First-principles data

At the a learned potential, on a structure that the potential relaxed and DFT didn't level, PdBi6I2 in P-62m shows an equilibrium volume V<sub>0</sub> from ML force field relaxation only (no DFT relaxation) of 32.52 Å^3/atom, an E<sub>f</sub> (MLIP energy and geometry, not DFT-relaxed) of -0.063 eV/atom and a MLP-predicted formation energy with respect to competing phases for a structure relaxed by the MLP only, without DFT of 144 meV per atom.
At the r2SCAN level, YNiP in I4<sub>1</sub>md shows an energy width of the hyperbolic regime of 0.00 eV, a C*<sub>ab</sub> of 15, a CIELAB lightness of 71, an a* (redness/greenness) of 0.00, a b* (yellowness/blueness) of 15 and a minimum plasma energy over polarizations of 3.18 eV.
According to HSE06+D3, KH (potassium hydride) in Pm-3m has a cell volume per atom of 17.6 Å^3/atom. In the lab, KH (Fm-3m) shows a volume of 23.15 Å³/atom (diffraction).
According to HSE06, PbSnO<sub>3</sub> (lead metastannate) in R3c has a calculated direct gap E<sub>g</sub>^dir of 3.61 eV. In experiments on PbSnO3 (Fd-3m), the band gap is 2.8 eV (powder, UV-vis diffuse reflectance).
According to r2SCAN+rVV10, BaSrAu<sub>2</sub>Sb<sub>2</sub> in P-6m2 has a net magnetization of 0.00 Bohr magnetons per atom.
At the r2SCAN+rVV10 level, Hg<sub>2</sub>SiSe<sub>4</sub> in I-4 shows a DOS effective mass of electrons m<sub>de</sub> of 0.15 mₑ, a smallest principal value of the conduction-band effective mass tensor of 0.14 mₑ, a maximum directional electron effective mass of 0.18 mₑ, a splitting between the lowest and next conduction bands at the conduction band minimum of 1.15 eV, a hole DOS mass of 1.90 mₑ and a smallest principal effective mass of holes of 0.62 mₑ.
According to PBEsol, SrIn<sub>4</sub> in I4/m (wavelength: 633, thickness: 10) has a minimum plasma energy over polarizations of 5.82 eV, a reflectance at 633 nm of 74 %, a −ε<sub>1</sub>/ε<sub>2</sub> at 633 nm of 0.71, a CIELAB lightness of 90, an a* (redness/greenness) of 0.00 and a b* (yellowness/blueness) of -2.
At the rev-vdW-DF2 level, CaIn2As2 in R-3m shows a cell volume per atom of 26.9 Å^3/atom.
At the r2SCAN+rVV10 level, RbAlF<sub>4</sub> (rubidium tetrafluoroaluminate) in P4/mmm shows a low-frequency dielectric constant of 6.3.
At the r2SCAN+rVV10, from the Fermi surface level, CaN<sub>2</sub> (calcium diazenide) in I4/mmm shows an average plasma frequency of 1.27 eV.
At the G₀W₀@r2SCAN level, AlWO<sub>4</sub> in C2/m (start: r²SCAN) shows a G0W0-corrected r2SCAN minimum direct band gap of 2.76 eV and a lowest direct bandgap relative to the fundamental bandgap (one-shot GW from r2SCAN) of 0.05 eV.
At the r2SCAN+rVV10 level, Ba3GeS5 in Pnma shows a cell volume per atom of 27.4 Å^3/atom. In the lab, Ba3GeS5 (Pnma) shows a volume of 27.49 Å³/atom (296 K, diffraction).
According to r2SCAN, Ru2TaIn in Fm-3m has a ρ of 13.04 g cm⁻³, an energy above the lowest-energy combination of other phases of -83 meV per atom, an atomization energy per atom of 6.17 eV/atom and a total density of states (TDOS) at E<sub>F</sub> of 0.04 per eV per atom.
At the r2SCAN+rVV10 level, YNb<sub>2</sub>Si<sub>2</sub>C in P4/mmm shows a ρ of 5.63 g cm⁻³, an energy above the lowest-energy combination of other phases of 182 meV per atom, an atomization energy per atom of 6.49 eV/atom and a total density of states (TDOS) at E<sub>F</sub> of 0.41 per eV per atom.
At the r2SCAN level, NaBaH<sub>3</sub> in R-3c shows a high-frequency dielectric constant ε<sub>∞</sub> of 3.89, a min ω<sub>opt</sub>(Γ) of 28 cm⁻¹, a frequency of the highest optical mode at the Γ point (LO–TO splitting included) of 1148 cm⁻¹ and an average frequency ω<sub>avg</sub> of the polar lattice vibrations of 187 cm⁻¹.
At the r2SCAN level, GdThIr<sub>2</sub>H<sub>4</sub> in Amm2 shows a cell volume per atom of 13.1 Å^3/atom.